DFT results

Formula	Symmetry	Case	experimental value	Theory	Remark	Maximum atom-resolved spin moment [μB]
V4AgO10	Cm	-	-	PBE+U	-	1.020
Na4RuIrO6	C2	-	-	LAK	-	1.734
CdMnSSe	P3m1	spins alternating (10-10) planes	-	HSE06	-	4.282
RuFeCTe	Pmn2_1	-	-	HSE06	-	2.575
SrNiSi2O6	C2/c	constrained to the CaNiSi2O6 lattice	-	PBEsol	-	1.641
Cs2AgCrCl6	P-3m1	[11-20] axis strained uniaxially by -2%	-	HSE06	-	3.012
ZrVN2	Pmm2	-	-	HSE06	-	0.879
Rb4CuVF8	P4/mmm	-	-	PBE+U	-	2.590
FeInO3	R32	-	-	PBE	not the ground state	4.041
KNiAs3O9	P-6c2	-	-	r²SCAN	-	1.720
Pb2CoZnS4	P4/mmm	-	-	HSEsol	-	1.058
γ′-Co4N	-	constrained to the Mn4N lattice	Co4N (Pm-3m): ordered moment = 1.43 μB (film, for Co, 300 K, XMCD)	HSEsol	-	1.966